{"compound": "w-BN", "method": "HSE06", "calculated band gap [eV]": 6.68, "experimental value": "BN (h-BN, P63/mmc): band gap 6.1 eV"}
{"compound": "rock-salt NaF", "space_group": "Fm-3m", "system": "sheared by +3% between the [001] and [110] axes", "method": "GW (G0W0 from PBE)", "calculated band gap [eV]": 10.24, "experimental value": "unstrained NaF (Fm-3m): band gap 11.9 eV"}
{"compound": "HgPtO3", "space_group": "Cmcm", "system": "pressurized to 4 GPa", "method": "revPBE", "calculated band gap [eV]": 0.00}
{"compound": "Cd5MgS5Se", "space_group": "P31m", "method": "r²SCAN", "calculated band gap [eV]": 1.84}
{"compound": "RbLuAsI", "space_group": "R3m", "method": "PBE", "calculated band gap [eV]": 1.99}
{"compound": "MoReS2Se2", "space_group": "P-6m2", "system": "under biaxial strain of -0.5% in the (0001) plane", "method": "PBE+D3(BJ)", "calculated band gap [eV]": 0.00}
{"compound": "HfZr3O8", "space_group": "Amm2", "system": "uniaxial strain ε = +1.5% along [010]", "method": "rev-vdW-DF2", "calculated band gap [eV]": 4.06}
{"compound": "Sn3Ge3Si6N16", "space_group": "P1", "method": "HSE06@PBE", "calculated band gap [eV]": 4.04}
{"compound": "ZrHfO4", "space_group": "Pnc2", "system": "constrained to the ZrTiO4 lattice", "method": "PBE", "calculated band gap [eV]": 4.59}
{"compound": "As2Br2ClI3", "system": "2D slab", "method": "PBEsol+D3", "calculated band gap [eV]": 2.27}
{"compound": "Ag3AsSe3", "space_group": "R3c", "method": "PBE0@PBE", "calculated band gap [eV]": 2.11}
{"compound": "hexagonal La2O2S", "system": "sheared by +6.75% between the [11-20] and [1-100] axes", "method": "HSE06@PBE", "calculated band gap [eV]": 4.30}
{"compound": "SnC8Si", "space_group": "P1", "system": "P1 order with 60% unlike pairs", "method": "PBE", "calculated band gap [eV]": 0.63}
{"compound": "W3MoSe8", "space_group": "P-6m2", "method": "LDA", "calculated band gap [eV]": 0.88}
{"compound": "Zn2SeTe", "space_group": "P3m1", "system": "(0001) plane strained biaxially by +3%, remaining dimensions unchanged", "method": "HSE06@PBE", "calculated band gap [eV]": 1.27, "experimental value": "unstrained ZnSe0.5Te0.5 (alloy, F-43m): band gap 2.3 eV"}
{"compound": "Ge4Se3S", "space_group": "Cmc21", "method": "PBE0@PBE", "calculated band gap [eV]": 1.91, "experimental value": "GeS0.25Se0.75 (alloy, Pnma): band gap 1.27 eV (nanostructure, diffuse reflectance)"}